## GaAl$_{3}$N$_{2}$As$_{2}$ (#35)
N12 results
density of states within about 0.4 eV of the Fermi energy: 0.186 states/eV per atom

## intermetallic Ni$_{2}$AuCd (#123), uniaxially strained by -0.5% along [100]
HSEsol+SOC results
calculated VBM–CBM gap: 0.00 eV

## rubidium yttrium scandium sulfide Rb$_{2}$YScS$_{4}$ (#10)
PBEsol results
remark: doubtful
electron effective mass: 0.60 m0

## zinc-blende ScN (#216)
PET-OMAD-S (machine-learned potential) results
volume: 14.2 Å^3/atom
lab value: ScN (Fm-3m): volume 10.94 Å³/atom (diffraction)

## Zn2SSe (I-42d), +1% biaxial strain in the (110) plane, other dimensions held
Stillinger-Weber (force field) results
remark: without LO-TO splitting
top zone-centre optical mode: 435 cm^-1

## Cu4Zn2Si2Se5S3 (P1)
PBEsol results
formation energy from the elements: -0.46 eV/atom

## potassium thallium tantalum selenide K$_{2}$TlTaSe$_{4}$ (#121), -3.6% biaxial strain parallel to (001), zero out-of-plane strain
r2SCAN results
remark: without LO-TO splitting
top zone-centre optical mode: 274 cm^-1

## Al$_{4}$P$_{3}$N (#160)
GFN1-xTB (tight binding) results
volume: 19.4 Å^3/atom

## beta-GaN, pressurized to 8 GPa
PBEsol results
calculated direct gap E$_{g}$,dir: 1.977 eV
lab value: GaN (zincblende, F-43m) at ambient pressure: band gap 3.23 eV (298 K)

## intermetallic Ni$_{2}$CuIn (#123)
r2SCAN results
mass density: 9.512 g cm⁻³
average nearest-neighbor distance ⟨d$_{NN}$⟩: 2.604 Å
cell length a: 3.817 Å
c-axis length: 3.543 Å
average Ni-site bond length (12 nearest neighbors): 2.636 Å

## SnLi$_{4}$SiS$_{6}$ (#8)
GW (G0W0@r2SCAN) results
calculated direct gap E$_{g}$,dir: 4.490 eV

## hafnium tin oxide HfSn$_{2}$O$_{6}$ (#162), uniaxially strained by +2.4% along [0001]
rev-vdW-DF2 results
energy difference ΔE with respect to the unstrained lattice: 3.103 meV per atom
uniaxial stress (tension positive): 3.609 GPa

## intermetallic WPt$_{2}$Cu (#123), (100)-plane biaxial strain: -1.5%
TM results
density of states within about 0.2 eV of the Fermi energy: 0.445 states/eV per atom
mean magnitude of the group velocity on the Fermi surface: 5.500 10⁵ m/s
energy difference ΔE with respect to the unstrained lattice: 9.963 meV per atom
mean in-plane stress (negative in compression): -7.447 GPa

## macedonite (TiPbO$_{3}$), uniaxially strained by +0.75% along [110]
HSE06 results
calculated direct gap E$_{g}$,dir: 3.713 eV

## BaBiO2Cl (Cmcm)
r2SCAN results
softest optical mode frequency at q = 0 (negative if unstable): 78.28 cm^-1
isotropic average of the lattice thermal conductivity tensor at 300 K: 3.609 W/(m·K)
lattice thermal conductivity (κ$_{xx}$ + κ$_{yy}$ + κ$_{zz}$)/3 at 300 K with one isotope per element: 3.621 W/(m·K)

## intermetallic CaTiGa (#129)
HSE12s+SOC results
density of states within about 0.2 eV of the Fermi energy: 0.384 states/eV per atom